Computed values

compound, symmetry, measured, functional, cell volume per atom [Å3/atom]
GeBi2S2Te2, Imm2, -, PET-OMAD-S (machine-learned potential), 29
sodium metaniobate, Amm2, NaNbO3 (Pbcm): volume = 11.89 Å³/atom (diffraction), PET-MAD-S 1.6 (machine-learned potential), 12